Computed values

- Al1 Ga1 Sb2 (P3m1, trigonal): HSE06 hybrid DFT calculated minimum vertical band gap 0.791 eV
- AgCuIn2Se4 (I-4), at 4 GPa: PBEsol0 calculated minimum vertical band gap 1.480 eV [observed: AgCuIn2Se4 (alloy, I-42d): band gap = 1.09 eV (film, 300 K, optical transmission)]
- Lu3 O4 S3 Sc1 (Amm2, orthorhombic): TASK calculated minimum vertical band gap 2.528 eV
- AgCuMgSnTe4 (I-4): B3PW91 calculated minimum vertical band gap 1.126 eV
- Ca1 I4 Sr1 (P2/m, monoclinic), -1% (100) biaxial strain: HSE06+D3 calculated minimum vertical band gap 4.733 eV, E(ε) − E(0) 0.850 meV/atom, average in-plane stress (tensile positive) -0.301 GPa
- Cd2 Pb2 S3 Se1 (R-3m, rhombohedral), +1.2% [1-100]/[0001] shear strain: TASK calculated minimum vertical band gap 1.979 eV
- Cl2 I1 In1 (C2/m, monoclinic): CAM-B3LYP calculated minimum vertical band gap 6.354 eV
- B1 MgTe, at 1 gigapascals: GGA-PBEsol calculated minimum vertical band gap 2.316 eV [observed: MgTe (F-43m) at ambient pressure: band gap = 3.5 eV (quoted in the Experimental column of Table 1)]
- Ge1 Si1 (P-6m2, hexagonal), +3.6% [0001]/[11-20] shear strain: HSE06 hybrid DFT calculated minimum vertical band gap 1.194 eV, E(ε) − E(0) 4.605 meV/atom, τ 1.915 GPa
- Br1 F3 Pd1 Rb2 (Amm2, orthorhombic): GGA-PBEsol calculated minimum vertical band gap 1.375 eV
- Al1 Cl4 Cu1 (I-4, tetragonal): PBEsol0 calculated minimum vertical band gap 5.472 eV [observed: Al1 Cl4 Cu1 (P-42c): optical gap = 4.39 eV (powder, diffuse reflectance)]
- MgHg3ZnTe5 (R3m), +2.4% uniaxial strain along [11-20]: r2SCAN meta-GGA (remark: doubtful: the gap is so narrow that the bands may be crossed or inverted) calculated minimum vertical band gap 0.091 eV
- Pb1 Se2 (I4/mcm, tetragonal): M08-SO calculated minimum vertical band gap 2.559 eV
- PCl3 (P-1): r2SCAN+rVV10 calculated minimum vertical band gap 3.902 eV
- F1 O4 Rb3 Se1 (P-43m, cubic): MS2 calculated minimum vertical band gap 4.706 eV
- C6 Hf1 Si5 (R3, rhombohedral), +3% (0001) biaxial strain, out-of-plane dimension fixed: GW (G0W0 from PBE) calculated minimum vertical band gap 2.911 eV
- Al3 Ga1 N3 P1 (Amm2, orthorhombic): mBJ calculated minimum vertical band gap 0.384 eV
- La1 O6 Ta1 Zr1 (P-31c, trigonal): HSE06 hybrid DFT calculated minimum vertical band gap 5.922 eV
- Pb1 S1 Se1 Sn1 (Cm, monoclinic): HSE06 hybrid DFT calculated minimum vertical band gap 1.330 eV, harmonic average of the effective mass of holes over crystal directions 0.380 mₑ
- O5 S1 Ti3 (P31m, trigonal): HSE06+D3 calculated minimum vertical band gap 3.530 eV
- O4 Sc1 Ta1 (P2_1/c, monoclinic): DSH calculated minimum vertical band gap 5.051 eV
- In1 N4 Sc1 Y2 (Cmmm, orthorhombic), at 2 gigapascals: DD-RSH-CAM calculated minimum vertical band gap 2.064 eV
- Br1 I1 O2 Y2 (P4mm, tetragonal), +6.75% [110]/[001] shear strain: N12-SX calculated minimum vertical band gap 4.867 eV
- Ba2 Cu1 F1 O2 (R-3m, rhombohedral), +2% (0001) biaxial strain, out-of-plane dimension fixed: HSE06 hybrid DFT calculated minimum vertical band gap 3.793 eV
- As1 Ga3 P2 (P3m1, trigonal), -2.25% (0001) biaxial strain, out-of-plane dimension fixed: GW (G0W0 from PBE) calculated minimum vertical band gap 2.106 eV
- As2 H2 K3 Rb1 Zn2 (Pm, monoclinic): DFT-LDA calculated minimum vertical band gap 1.699 eV
- Be1 Hg3 S4 (I-42m, tetragonal): WC calculated minimum vertical band gap 0.350 eV
- Au1 Li1 Sc1 Tl1 (F-43m, cubic): HSE06 hybrid DFT calculated minimum vertical band gap 1.203 eV
- Al1 O4 W1 (C2/m, monoclinic), +3% [100]/[010] shear strain: HSE06 hybrid DFT calculated minimum vertical band gap 2.394 eV, E(ε) − E(0) 4.320 meV/atom, τ 4.665 GPa
- Sb1 Sc1 Se2 Te1 (Cm, monoclinic): HSE06+D3(BJ) calculated minimum vertical band gap 1.137 eV, harmonic average of the effective mass of holes over crystal directions 0.289 mₑ
- Ca1 Hg4 Se4 Te2 Zn1 (Cm, monoclinic), at 4 gigapascals: HSE06 hybrid DFT calculated minimum vertical band gap 1.196 eV
- Al2 O6 Sr3 (I4/mmm, tetragonal), at 6 gigapascals: PBEsol0 calculated minimum vertical band gap 4.507 eV [observed: Al2 O6 Sr3 (Pa-3) at ambient pressure: band gap = 6.3 eV]